formula  space group  case  measured  theory  remark  energy of formation [eV per atom]
BeZn4Se3Te2  Imm2  -  -  GGA-PBEsol  -  -0.54
SrPtAl  P213  -  -  PET-OMat-S (machine-learned potential)  -  -0.85
Cr3Ni  Pm-3n  -  -  GGA-PBEsol  -  0.05
ordered Mg0.5Zn0.5S0.5Se0.5  R3m  -  -  GGA-PBEsol  -  -1.00
FeTi2Si2  P4/mbm  -  -  PET-OMat-S (machine-learned potential)  -  -0.70
IrRhSn4  P4/mmm  -  -  PET-OMat-S (machine-learned potential)  -  -0.36
Al2STe2  C2/m  -  -  MACE-MPA-0 (machine-learned potential)  doubtful: it includes the strain energy of another functional's geometry  -0.66
InNi4  Immm  FM ordering  -  BLYP  doubtful: it includes the strain energy of another functional's geometry  0.15
MgMo5Se8  F-43m  -  -  AM05  -  -0.27
V2RhNi  P4/mmm  -  -  RPA@r2SCAN  -  -0.24
ordered YSc0.5Ga0.5N2  Pmmm  -  -  GGA-PBEsol  -  -1.34
RhMgIn3  Pm-3m  -  -  r²SCAN  -  -0.07
RbNaZnTe2  C2/c  -  -  AM05  -  -0.76
BaCu2AlS4  I-42m  -  -  r²SCAN  -  -1.13
ordered In0.5Ga1.5AsBi  Pmm2  -  -  N12  -  -0.04
FeCuS3  R-3  -  -  HSE  doubtful: it includes the strain energy of another functional's geometry  -0.02
UGeSe  I4/mmm  -  -  HSE  -  -1.29
ordered Cs2Cd0.5Zn0.5Sn  C2/m  -  -  r²SCAN  -  -0.28
RbIn3I4  Cmmm  -  -  SevenNet-0 (machine-learned potential)  -  -0.85
BaCoRh4P2  Immm  -  -  HSE  doubtful: it includes the strain energy of another functional's geometry  -0.67
W3Ir2Ni  P4/mmm  -  -  r2SCAN+rVV10  -  -0.13
Ca8Rh  Fm-3m  -  -  LDA  -  -0.16
TiVCr2N4  Pmm2  -  -  r²SCAN  doubtful: it includes the strain energy of another functional's geometry  -1.21
Sc3AlO6  R3  -  -  WC  doubtful: it includes the strain energy of another functional's geometry  -3.63
Y3Si2C2  I4/mmm  -  -  r²SCAN  -  -0.62
SnCdSSe  Pm  -  -  rev-vdW-DF2  -  -0.52
Sc2PdAuGa4  Amm2  -  -  WC  doubtful: it includes the strain energy of another functional's geometry  -0.72
CoSbTe  Pmn21  -  -  r²SCAN  -  -0.20
MgNb2O6  P-31m  -  MgNb2O6 (Pbcn): formation enthalpy -2576 kJ/mol (powder, DSC heat of reaction of MgO with Nb2O5)  RPA@r2SCAN  -  -2.79
BaAg2MnO4  I222  -  -  r²SCAN  -  -1.50
SrSc2FeO6  R-3  -  -  GGA-PBEsol  -  -2.66
ordered ScIr2Sn0.5Ge0.5  P4/nmm  -  -  HSE  -  -0.87